Calculations on ordered Rb0.5K0.5O (space group No. 189) with r²SCAN yield an atomic volume of 19 Å3/atom. With r²SCAN, we obtain for K2LaRu2O7 (space group No. 139) a net magnetic moment μ of 0.0 μB per atom. With r²SCAN, we obtain for calcium perchlorate (Ca(ClO4)2) (space group No. 119) an E_f of -0.7 eV/atom. Experimentally, Ca(ClO4)2 (Pbca) has a formation enthalpy of -175.56 kcal/mol (solution calorimetry). Calculations on Rb13Fe4O17 (space group No. 1) with HSE06 yield a calculated bandgap energy of 1.8 eV. With r2SCAN+rVV10, we obtain for ordered K0.5Na0.5AuO2 (space group No. 38) a shear elastic modulus of 23 GPa and a tensile modulus of 62 GPa. Calculations on Ca2MgWO6 (space group R3) with r²SCAN yield an atomic volume of 12 Å3/atom. In experiments on Ca2MgWO6 (P21/c), the volume is 11.60 Å³/atom (293 K, diffraction). With PBE, we obtain for thallium fluoride (TlF) (space group No. 198) an E_f of -1.7 eV/atom. In the lab, TlF (Pbcm) shows a formation enthalpy of -325 kJ/mol, or -1.68 eV/atom (298 K). Calculations on aluminum fluoride (AlF3) (space group No. 122) with r²SCAN yield a net magnetic moment μ of 0.0 μB per atom. With PBE+U, of the electrons alone, at long wavelengths, we obtain for Ba2TaMoO6 (space group No. 225) an index of refraction of 2.328 and a birefringence of 0.000. With r2SCAN+rVV10, we obtain for MgCl2·H2O (space group No. 62) a calculated bandgap energy of 6.3 eV. Calculations on NaFeP (space group No. 129) with r2SCAN+rVV10 yield a maximum local moment m_max of 2.66 μ_B, a volume magnetization μ0M of 0.00 T and an energetic preference for ferromagnetism over the lowest-lying alternative ordering of -267 meV per magnetic atom. With r2SCAN+rVV10, we obtain for KCrTe2 (space group R-3m) an E_f of -0.8 eV/atom. With HSE06, we obtain for Mn3SiN4 (space group I-42m) a bandgap calculated with the HSE06 hybrid functional of 0.00 eV. Calculations on ScGeSe3 (space group R-3) with HSE06 yield a calculated bandgap energy of 1.9 eV. With r²SCAN, we obtain for KIr4B4 (space group No. 86) an atomic volume of 13 Å3/atom. With an optimally tuned hybrid with spin-orbit coupling, we obtain for alpha-cesium lead iodide a calculated bandgap energy of 0.9 eV. With r²SCAN, we obtain for CeNiOs2B2 (space group No. 65) a theoretical density of 13.14 g/cm^3, a formation energy ΔEcp relative to the most competing phases of -21 meV atom⁻¹, a cohesive energy of 6.70 eV/atom and a D(EF) of 0.44 per eV per atom. With HSE06, we obtain for NaCaBN2 (space group Cmcm) an E_f of -0.9 eV/atom. With r2SCAN+rVV10, we obtain for ordered CuBr0.5Cl0.5 (space group No. 115) a theoretical density of 4.92 g/cm^3, a formation energy ΔEcp relative to the most competing phases of 19 meV atom⁻¹ and a cohesive energy of 3.20 eV/atom. Calculations on infinite-layer CaCuO2 (kelvin: 600) with PBEsol+DMFT at 600 K, paramagnetic yield a long-time μ_loc (DMFT) of 0.2 μ_B and a largest unscreened (instantaneous) local moment along one axis within DMFT of 0.79 μ_B. Calculations on MgNi3 (space group No. 221) (double counting: fixed, kelvin: 600) with PBEsol+DMFT at 600 K with a fixed double counting, paramagnetic yield a band gap of the paramagnetic state from DMFT of 0.0 eV, a ratio of the DMFT effective mass to the band mass of 1.8, a γ per formula unit (DMFT) of 34.7 mJ/(mol K²), a largest persistent on-site moment along one axis in the paramagnetic DMFT solution of 0.2 μ_B and a largest unscreened (instantaneous) local moment along one axis within DMFT of 0.97 μ_B. Calculations on alpha-silicon nitride with HSE06 yield a calculated direct band gap of 6.20 eV. Experiment gives it an optical gap of 5.6 eV (powder, diffuse reflectance edge). With r²SCAN, we obtain for the Sc2OsCu (331) surface (space group No. 225) a surface energy of 1.8 J/m2. With PBE, we obtain for gallium selenide (GaSe) (space group No. 225) a theoretical density of 5.81 g/cm^3, a formation energy ΔEcp relative to the most competing phases of 225 meV atom⁻¹, a cohesive energy of 2.99 eV/atom and a D(EF) of 0.43 per eV per atom. In experiments on GaSe (phase not stated), the density is 5.03 g/cm³ (298 K).